cinnabar-phase cadmium(II) telluride by r2SCAN → bulk modulus 46 GPa [experimental value: CdTe (F-43m): bulk modulus 42.1 GPa]
trigonal Sn₄C₃Ge [No. 156], +1.5% uniaxial strain along [0001], other dimensions held by r2SCAN+rVV10 → density of states within about 0.2 eV of the Fermi level 0.251 states/eV per atom
trigonal MnLi₂N₂ [No. 164], -1.5% uniaxial strain along [1-100] by r2SCAN → net magnetic moment 0.60 μB per atom
orthorhombic V₃Sr₂Ba₂O₁₀ [No. 42] by r2SCAN → theoretical gap between filled and empty bands at the mesh's k-points, which can be wider than the band gap (0 if under 0.1 eV) 0.00 eV
B20 manganese silicide by PBEsol → net magnetic moment 0.46 μB per atom [experimental value: saturation moment per atom 0.2 μB (B20, spontaneous moment per Mn; helimagnetic in zero field)]
trigonal GST147 by rev-vdW-DF2 (remark: without LO-TO splitting) → highest zone-center phonon frequency 163 cm⁻¹
orthorhombic MoPAs [No. 36], +3.6% uniaxial strain along [100], other dimensions held by r2SCAN → mean distance to the nearest neighbour 2.370 Å, shortest distance from P to its first shell of neighbours 2.300 Å, longest distance from P to its first shell of neighbours 2.523 Å
tetragonal ordered Hf₀.₂₅Ti₀.₇₅O₂ [No. 115] by GFN1-xTB (tight binding) → volume 10.8 Å³ per atom
orthorhombic ordered Ba₀.₇₅Sr₀.₂₅CrO₃ [No. 47] by PBE+U → volume 12.4 Å³ per atom
Mg4TiSiO8 [F-43m] by PBE → volume 10.4 Å³ per atom
trigonal ordered GeSe₀.₅Te₀.₅ [No. 156] by PET-OMat-S (machine-learned potential) → bulk modulus 33 GPa [experimental value: GeSe0.5Te0.5 (alloy, R3m): bulk modulus 43 GPa (synchrotron powder XRD in a diamond anvil cell)]
Pb2HfZrO6 [P4/mmm] by r2SCAN (remark: doubtful) → mean electron effective mass 0.29 electron masses
Sr2HfSnO6 [I4/m] by SevenNet-l3i5 (machine-learned potential) → lowest optical phonon at the zone centre (negative if imaginary) -85.45 cm⁻¹
orthorhombic ordered In₀.₅Ga₀.₅N [No. 31], -1% biaxial strain in the (001) plane by GFN1-xTB (tight binding) → energy relative to the unstrained cell 1.617 meV/atom, mean in-plane stress, positive in tension -1.778 GPa
orthorhombic ordered HfGa₀.₅Al₀.₅ [No. 65], +2% biaxial strain in the (010) plane, other dimensions held by PET-OMAD-S (machine-learned potential) → energy relative to the unstrained cell 11.71 meV/atom, mean in-plane stress, positive in tension 4.818 GPa
monoclinic ordered Ge₀.₂₅Si₀.₇₅O₂ [No. 12], -1% biaxial strain in the (100) plane by PBE → mean electron effective mass 0.45 electron masses
monoclinic SnGe₄Si₇ [No. 8], +2.25% uniaxial strain along [010] by PET-MAD-S 1.6 (machine-learned potential) → volume 22.3 Å³ per atom
TaTiWC3 [Imm2] by MACE-MPA-0 (machine-learned potential) → shear modulus (Hill average) 193.8 GPa, Young's modulus (Hill average) 488.1 GPa, Poisson's ratio (Hill average) 0.260, longitudinal speed of sound in a polycrystal 7.125 km/s, transverse speed of sound in a polycrystal 4.060 km/s, elastic Debye temperature 612.3 K
tetragonal LiInO [No. 123], +1% biaxial strain in the (001) plane by PBE (remark: without LO-TO splitting) → highest zone-center phonon frequency 356 cm⁻¹
MgSiN2 [R3m], +3% biaxial strain in the (0001) plane by PBE → theoretical smallest direct gap 1.123 eV [experimental value: MgSiN2 (Pna21): smallest direct gap 6.35 eV (film, optical transmittance)]
tetragonal barium indium niobate (Ba₂InNbO₆) [No. 123] by r2SCAN → lattice constant a 4.141 Å, lattice constant c 8.430 Å, density 6.645 g/cm³, mean distance to the nearest neighbour 2.183 Å
tetragonal AlPtCuTi [No. 99] by SevenNet-l3i5 (machine-learned potential) → formation energy -0.60 eV per atom
trigonal SnGeSi [No. 156] by PBE → formation energy 0.10 eV per atom
monoclinic ordered Ga₀.₇₅Al₀.₂₅N [No. 6], -3% biaxial strain in the (001) plane by PBEsol → longest distance from Ga to its first shell of neighbours 1.943 Å, strain normal to the (001) plane 2.051 %
AuCu3-type In₃Y [No. 221] by PBEsol → Poisson's ratio (Hill average) 0.294, longitudinal speed of sound in a polycrystal 3.723 km/s, transverse speed of sound in a polycrystal 2.010 km/s, elastic Debye temperature 232.0 K
Sn3Cd3SeS2Te3 [Cm], on the lattice of Sn3Ge3SeS2Te3 by rev-vdW-DF2 → density of states within about 0.4 eV of the Fermi level 0.131 states/eV per atom
kesterite copper zinc tin selenide [No. 82], -2.25% biaxial strain in the (001) plane by r2SCAN (remark: doubtful: the gap is so narrow that the bands may be crossed or inverted) → theoretical smallest direct gap 0.094 eV [experimental value: unstrained Cu2ZnSnSe4 (I-4): band gap 1.0 eV (direct)]
Pb2SSe [Amm2] by revTPSS → mean electron effective mass 0.16 electron masses
tetragonal NiK₂O₂ [No. 139], -3% biaxial strain in the (001) plane by PBE+U (remark: without LO-TO splitting) → highest zone-center phonon frequency 785 cm⁻¹
HfW3Se8 [P1] by MACE-MPA-0 (machine-learned potential) → volume 20.3 Å³ per atom
tetragonal MoReO₆ [No. 123] by PBEsol → volume 13.5 Å³ per atom
trigonal ordered W₀.₇₅Mo₀.₂₅S₀.₅Se₁.₅ [No. 156] by HSE06+D3(BJ)-ATM → theoretical band gap 1.25 eV